DFT results

Q: What does mBJ give for PbSrZr2O6 (P4/mmm, No. 123)?
A: The computed smallest direct gap is 4.314 eV.

Task: estimate the DFT-HSE06 result for AlB3N4 (P-6m2).
Answer: computed smallest direct gap 3.849 eV

Task: estimate the GW (G0W0 from PBE) result for LiAgB2H8 (P3m1, No. 156).
Answer: computed smallest direct gap 5.500 eV

Experiment gives ZnS (P63mc) a band gap of 3.91 eV (2H, 2 K, gap at Gamma).
Task: estimate the GW (G0W0 from PBE) result for 2H-ZnS.
Answer: computed smallest direct gap 3.446 eV

Q: What does PBE0+D3(BJ) give for In3P2As (P3m1, No. 156)?
A: The computed smallest direct gap is 1.350 eV.

Experimentally, ZnTe (F-43m) at ambient pressure has a band gap of 2.26 eV.
Q: What does HSE06@PBE give for ZnTe (P63mc, No. 186) (under 4 GPa pressure)?
A: The computed smallest direct gap is 2.615 eV.

Task: estimate the optB86b-vdW result for ScAlN2 (P4/mmm) (+4.5% shear strain between [100] and [001]).
Answer: computed smallest direct gap 0.550 eV

Q: What does DFT-HSE06 give for Hg2SeTe (P3m1, No. 156) (+2% uniaxial strain parallel to [11-20]) (remark: doubtful: the gap is so narrow that the bands may be crossed or inverted)?
A: The computed smallest direct gap is 0.065 eV.